- TbPO4 (space group I41/amd): revPBE+D3 elastic constant C33 348 GPa, elastic constant C44 70.9 GPa, elastic constant C66 14.3 GPa
- C15 ZrFe2 (space group Fd-3m, no. 227): DFT-PBEsol elastic constant C33 252 GPa, elastic constant C44 86.9 GPa, elastic constant C66 86.9 GPa
- chalcopyrite AgGaSe2 (space group I-42d): OFR2 elastic constant C33 70.8 GPa, elastic constant C44 19.0 GPa, elastic constant C66 27.5 GPa [lab value: C33 = 70.7 GPa (inelastic neutron scattering), C44 = 21.2 GPa (inelastic neutron scattering), C66 = 24.7 GPa (inelastic neutron scattering)]
- α-Fe2O3 (space group R-3c): PBE0 elastic constant C33 329 GPa, elastic constant C44 88.3 GPa, elastic constant C66 97.4 GPa [lab value: C33 = 299.2 GPa (single crystal, 298 K, ultrasonic), C44 = 85.3 GPa (hematite, single crystal, natural crystal, slightly imperfect), C66 = 93.5 GPa (hematite, single crystal)]
- orthorhombic YAlO3 (space group Pnma, no. 62): MS2 elastic constant C33 382 GPa, elastic constant C44 144 GPa, elastic constant C66 166 GPa
- Ca4LaO(BO3)3 (space group Cm): r2SCAN0 elastic constant C33 167 GPa, elastic constant C44 35.0 GPa, elastic constant C66 51.4 GPa
- matlockite-type BaClF (space group P4/nmm): RPBE elastic constant C33 45.4 GPa, elastic constant C44 14.9 GPa, elastic constant C66 15.9 GPa [lab value: C33 = 65.6 GPa (sound velocities), C44 = 20.4 GPa (sound velocities), C66 = 23.8 GPa (sound velocities)]
- CaB6 (space group Pm-3m): PBE0 elastic constant C33 460 GPa, elastic constant C44 44.4 GPa, elastic constant C66 44.4 GPa
- layered LiCoO2: RPBE elastic constant C33 208 GPa, elastic constant C44 46.3 GPa, elastic constant C66 117 GPa
- L12 ScAl3: B3LYP elastic constant C33 185 GPa, elastic constant C44 62.9 GPa, elastic constant C66 62.9 GPa
- orthorhombic BaMgF4 (space group Cmc21, no. 36): vdW-DF2 elastic constant C33 93.6 GPa, elastic constant C44 21.5 GPa, elastic constant C66 29.5 GPa
- sylvite (KCl): revTPSS elastic constant C33 36.1 GPa, elastic constant C44 6.4 GPa, elastic constant C66 6.4 GPa [lab value: C44 = 6.3 GPa (NaCl type, single crystal, 298 K)]
- MgAl2O4 spinel (space group Fd-3m, no. 227): HSE06+D3 elastic constant C33 293 GPa, elastic constant C44 158 GPa, elastic constant C66 158 GPa [lab value: C44 = 154 GPa (spinel, 298 K)]
- tetragonal BaMn2P2 (space group I4/mmm, no. 139): BLYP elastic constant C33 81.4 GPa, elastic constant C44 21.2 GPa, elastic constant C66 35.3 GPa
- NbSe3 (space group P21/m): PBE+D3 elastic constant C33 110 GPa, elastic constant C44 34.2 GPa, elastic constant C66 21.6 GPa
- B32 LiIn: r2SCAN+rVV10 elastic constant C33 51.7 GPa, elastic constant C44 39.3 GPa, elastic constant C66 39.3 GPa [lab value: C44 = 26.66 GPa (single crystal, 293 K, ultrasonic)]
- cubic RbBH4 (space group F-43m, no. 216): DFT-PBEsol elastic constant C33 34.1 GPa, elastic constant C44 5.6 GPa, elastic constant C66 5.6 GPa
- K2Ca(CO3)2 (space group R-3m): AM05 elastic constant C33 43.0 GPa, elastic constant C44 12.9 GPa, elastic constant C66 38.3 GPa
- wurtzite AlN (space group P63mc, no. 186): SCAN elastic constant C33 388 GPa, elastic constant C44 125 GPa, elastic constant C66 139 GPa [lab value: C33 = 395 GPa (hexagonal, single crystal, 298 K), C44 = 120 GPa (wurtzite, 300 K), C66 = 130 GPa]
- mullite-type Bi2Ga4O9: SCAN elastic constant C33 221 GPa, elastic constant C44 66.1 GPa, elastic constant C66 77.1 GPa
- W (space group Im-3m): SCAN elastic constant C33 570 GPa, elastic constant C44 144 GPa, elastic constant C66 144 GPa [lab value: C44 = 160.7 GPa (single crystal, 298 K)]
- KPb2Cl5 (space group P21/c): r2SCANh (remark: it relaxed far from the starting structure) elastic constant C33 40.4 GPa, elastic constant C44 12.7 GPa, elastic constant C66 15.2 GPa
- rock-salt LaS (space group Fm-3m, no. 225): revTPSS elastic constant C33 212 GPa, elastic constant C44 21.3 GPa, elastic constant C66 21.3 GPa
- orthorhombic Cs2CuCl4 (space group Pnma, no. 62): r2SCAN+U+rVV10 elastic constant C33 30.4 GPa, elastic constant C44 2.9 GPa, elastic constant C66 5.0 GPa